Compound & Space group & System & Method & Remark & Result & measured \\
\hline
ordered AlSb$_{0.5}$As$_{0.5}$ & No. 156 & - & PBE+D3(BJ) & - & heat of formation -0.20 eV per atom & - \\
TiHf$_{5}$C$_{2}$N$_{4}$ & No. 164 & - & MACE-MPA-0 (machine-learned potential) & - & mean atomic volume 11.6 Å3/atom & - \\
PdMn & No. 221 & - & DFT-r2SCAN & - & density of states within about 0.4 eV of the Fermi energy 0.473 states/eV per atom; max. atomic spin moment m$_{s}$ 4.037 μB & PdMn (P4/mmm): ordered moment 4.4 μB (for Mn, neutron diffraction) \\
pyrite-type ruthenium disulfide & - & P = 3 GPa & DFT-PBEsol & - & mean atomic volume 14.3 Å3/atom & RuS2 (Pa-3) at ambient pressure: volume 14.72 Å³/atom (diffraction) \\
MnFe$_{2}$K$_{5}$O$_{6}$ & No. 122 & - & DFT-r2SCAN & - & net spin moment 0.86 μB per atom & - \\
D03-ordered triiron aluminide & - & P = 10 GPa & DFT-r2SCAN & doubtful & mean atomic volume 11.4 Å3/atom & - \\
Bi$_{2}$TaK$_{3}$O$_{9}$ & No. 123 & - & DFT-PBEsol & - & heat of formation -1.68 eV per atom & - \\
NaLaMn2O6 & P4/mmm & - & DFT-PBEsol & not the ground state & mean atomic volume 10.7 Å3/atom & - \\
CuAgCl$_{2}$ & No. 160 & - & DFT-PBE & - & c$_{13}$ 35.39 GPa; c$_{33}$ 71.48 GPa; c$_{44}$ 3.76 GPa & - \\
NbTaCs$_{2}$O$_{6}$ & No. 25 & - & DFT-PBE & - & incompressibility 65 GPa & - \\
L11 CuNi & No. 166 & - & DFT (LDA) & - & lattice parameter along the a axis 2.441 angstrom; c-axis lattice parameter 12.05 angstrom; ρ 9.794 g/cm3; average distance from each atom to its closest neighbor 2.441 angstrom & - \\
AlIn$_{3}$N$_{3}$Sb & No. 25 & - & vdW-DF-cx & - & density of states within about 0.2 eV of the Fermi energy 0.139 states/eV per atom & - \\
ordered Mg$_{0.5}$Zn$_{0.5}$O & No. 156 & P = 5 GPa & rigid-ion Morse (force field) & - & mean atomic volume 11.4 Å3/atom & - \\
Pt$_{3}$SeS$_{5}$ & - & free-standing 2D crystal & RPBE & doubtful & CBM depth below vacuum 4.28 eV & - \\
Sb2Te3 & R-3m & at 4 GPa & PET-MAD-S 1.6+D3(BJ) (machine-learned potential) & without LO-TO splitting & top zone-centre optical mode 186 1/cm & Sb2Te3 (rhombohedral, R-3m) at ambient pressure: highest zone-centre phonon 165 cm⁻¹ (Raman spectroscopy) \\
Ni & Im-3m & - & DFT (LDA) & - & net spin moment 0.56 μB per atom & Ni (bcc, Im-3m): saturation moment per atom 0.52 μB (film under 3.5 nm thick on GaAs(001)) \\
In3Al2As2Sb3 & Imm2 & -0.75% biaxial strain in the (001) plane & MACE-MPA-0 (machine-learned potential) & - & mean atomic volume 30.5 Å3/atom & - \\
NbFeTe$_{3}$ & No. 11 & without spin polarization & DFT-PBE & - & calculated E$_{gap}$ 0.00 eV & - \\
ScTaFe3Pt3 & P-4m2 & +2% biaxial strain in the (001) plane & PET-OMat-S (machine-learned potential) & - & mean atomic volume 14.9 Å3/atom & - \\
antifluorite lithium sulfide & No. 225 & - & DFT (LDA) & - & hole conductivity effective mass (directional harmonic mean) 0.699 m0 & - \\
Zr$_{3}$SiO$_{8}$ & No. 71 & - & SCAN & - & calculated E$_{gap}$ 3.04 eV & - \\
ScY$_{3}$O$_{6}$ & No. 146 & - & DFT-PBEsol & - & average electron effective mass 0.65 m0 & - \\
LuScO3 & P3m1 & - & DFT-PBE & doubtful: the cell is unstable against strain in DFT & c$_{11}$ 252.9 GPa; c$_{12}$ 151.6 GPa; c$_{13}$ 101.7 GPa; c$_{33}$ 167.2 GPa; c$_{44}$ 74.87 GPa & - \\
AlB$_{5}$As$_{6}$ & No. 189 & - & PBE+D3 & doubtful & hole conductivity effective mass (directional harmonic mean) 0.335 m0 & - \\